Simulation summary

Within LDA, Ir₃PdSiGe₃ (Pm, #6) (on the lattice of PdNi3SiGe3) is found to have a density of states within about 0.2 eV of the Fermi level of 0.293 states/eV per atom. V6NiSi (Pm-3) was studied in PBE, where its density of states within about 0.2 eV of the Fermi level equals 1.572 states/eV per atom, its spin polarisation near the Fermi level equals 14.44 % and its largest spin moment on one atom equals 0.229 μB. Within PBE, TiRhPdSn intermetallic (F4̄3m, #216) (at 15 GPa) is found to have a density of states within about 0.2 eV of the Fermi level of 0.821 states/eV per atom and a mean Fermi velocity of 2.597 10⁵ m/s. Within revPBE, the zirconium titanium silicide ZrTiSi₂ (Pmn2₁, #31) (-1.5% biaxial strain in the (001) plane) is found to have a density of states within about 0.2 eV of the Fermi level of 0.305 states/eV per atom. A nanosheet of WNbS₂Se₂ (+0.75% biaxial strain in its plane) was studied in GFN1-xTB (tight binding), where its density of states within about 0.2 eV of the Fermi level equals 0.739 states/eV per atom, its energy relative to the unstrained cell equals 1.204 meV/atom and its mean in-plane stress, positive in tension equals 0.629 N/m. Ni₂Ir₂SiGe₃ (Pm, #6) was studied in PBEsol, where its density of states within about 0.2 eV of the Fermi level equals 0.323 states/eV per atom. the strontium vanadium sulfide SrVS₃ (P6₃/mmc, #194) was studied in PBE, where its density of states within about 0.2 eV of the Fermi level equals 0.714 states/eV per atom, its spin polarisation near the Fermi level equals 79.20 % and its largest spin moment on one atom equals 0.759 μB. Within r2SCAN, Ti2CuAl3 (Cm) (+1.5% biaxial strain in the (010) plane, other dimensions held) is found to have a density of states within about 0.2 eV of the Fermi level of 0.702 states/eV per atom, an energy relative to the unstrained cell of 5.353 meV/atom and a mean in-plane stress, positive in tension of 3.785 GPa. MgZr intermetallic (P6̄m2, #187) was studied in PBEsol, where its density of states within about 0.2 eV of the Fermi level equals 0.602 states/eV per atom. Within PBEsol, a sheet of Hf2S2SeTe (remark: doubtful) is found to have a density of states within about 0.2 eV of the Fermi level of 0.109 states/eV per atom. Within SCAN, the potassium platinum fluoride K₂PtF₄ (I4/mmm, #139) (remark: doubtful) is found to have a density of states within about 0.2 eV of the Fermi level of 0.153 states/eV per atom. Within PBE, Sc₂PBr₂Cl (Pmmm, #47) (-2% biaxial strain in the (010) plane) is found to have a density of states within about 0.2 eV of the Fermi level of 0.329 states/eV per atom, an energy relative to the unstrained cell of 10.37 meV/atom and a mean in-plane stress, positive in tension of -3.421 GPa. the zirconium titanium nitride Zr₃TiN₄ (Pmmm, #47) (-0.8% biaxial strain in the (010) plane) was studied in LDA, where its density of states within about 0.2 eV of the Fermi level equals 0.369 states/eV per atom. Within LDA, Ti2SiGe (Pmmm) (+4.5% shear strain between [010] and [001]) is found to have a density of states within about 0.2 eV of the Fermi level of 0.527 states/eV per atom, an energy relative to the unstrained cell of -2.504 meV/atom and a shear stress of -0.752 GPa. NiAs-type TiS was studied in rVV10, where its density of states within about 0.2 eV of the Fermi level equals 0.565 states/eV per atom. the cadmium zinc selenide CdZnSe₂ (R3̄m, #166) was studied in PBE (remark: doubtful), where its density of states within about 0.2 eV of the Fermi level equals 0.224 states/eV per atom. the hafnium chromium nitride HfCrN₂ (P3m1, #156) (on the lattice of HfWN2) was studied in PBEsol, where its density of states within about 0.2 eV of the Fermi level equals 0.720 states/eV per atom, its mean Fermi velocity equals 2.534 10⁵ m/s, its spin polarisation near the Fermi level equals -32.62 % and its largest spin moment on one atom equals 1.915 μB. Within rev-vdW-DF2, VWP₂Cl₂ (P6̄m2, #187) is found to have a density of states within about 0.2 eV of the Fermi level of 0.734 states/eV per atom. BaAl4 (I4/mmm) (+1.5% biaxial strain in the (001) plane) was studied in r2SCAN, where its density of states within about 0.2 eV of the Fermi level equals 0.279 states/eV per atom, its energy relative to the unstrained cell equals 3.267 meV/atom and its mean in-plane stress, positive in tension equals 1.396 GPa. Within WC, Ti4CoAlN2 (P-6m2) (-1.5% uniaxial strain along [0001]) is found to have a density of states within about 0.2 eV of the Fermi level of 0.717 states/eV per atom, an energy relative to the unstrained cell of 2.491 meV/atom and a uniaxial stress, positive in tension of -4.360 GPa. Within r²SCAN+D4, Al2Se2Te (R3m) is found to have a density of states within about 0.2 eV of the Fermi level of 0.184 states/eV per atom. Within optB88-vdW, the tantalum tungsten chromium carbide TaWCrC (P3̄m1, #164) (+2.4% uniaxial strain along [0001]) is found to have a density of states within about 0.2 eV of the Fermi level of 0.888 states/eV per atom, an energy relative to the unstrained cell of 8.039 meV/atom and a uniaxial stress, positive in tension of 7.800 GPa. Ag (Fm3̄m, #225) was studied in r2SCAN, where its density of states within about 0.2 eV of the Fermi level equals 0.259 states/eV per atom and its mean Fermi velocity equals 14.67 10⁵ m/s. Within LDA, A15 GaV₃ is found to have a density of states within about 0.2 eV of the Fermi level of 1.939 states/eV per atom and a largest spin moment on one atom of 0.000 μB. Within LAK, the niobium molybdenum nitride NbMoN₂ (P6̄m2, #187) is found to have a density of states within about 0.2 eV of the Fermi level of 0.426 states/eV per atom. Within PBE, Mn₂NiHgAl₄ intermetallic (Pmmm, #47) is found to have a density of states within about 0.2 eV of the Fermi level of 0.479 states/eV per atom, a spin polarisation near the Fermi level of -6.46 % and a largest spin moment on one atom of 2.479 μB. RhCo intermetallic (P6̄m2, #187) was studied in PBEsol, where its density of states within about 0.2 eV of the Fermi level equals 1.069 states/eV per atom, its mean Fermi velocity equals 3.644 10⁵ m/s, its spin polarisation near the Fermi level equals -24.79 % and its largest spin moment on one atom equals 2.012 μB. Within optB88-vdW, A15 Nb₃Ge (Pm3̄n, #223) is found to have a density of states within about 0.2 eV of the Fermi level of 1.389 states/eV per atom. IrSr₂O₂S₂ (I4/mmm, #139) was studied in PBE, where its density of states within about 0.2 eV of the Fermi level equals 0.568 states/eV per atom, its spin polarisation near the Fermi level equals -33.09 % and its largest spin moment on one atom equals 0.520 μB. A sheet of SnCuO2 (+1.6% uniaxial strain along a shortest lattice vector) was studied in PW91 (remark: doubtful), where its density of states within about 0.2 eV of the Fermi level equals 0.241 states/eV per atom. Within PBE, L12 GaNi₃ is found to have a density of states within about 0.2 eV of the Fermi level of 0.917 states/eV per atom, a mean Fermi velocity of 2.349 10⁵ m/s, a spin polarisation near the Fermi level of -47.57 %, a shear modulus (Hill average) of 76.52 GPa, a Young's modulus (Hill average) of 200.9 GPa and an elastic constant C11 of 236.2 GPa. When GaNi3 (Pm-3m) is measured, the C11 is 191.1 GPa (rectangular parallelepiped resonance). Within PBE, AlCu intermetallic (R3̄m, #166) (on the lattice of PtCu) is found to have a density of states within about 0.2 eV of the Fermi level of 0.339 states/eV per atom.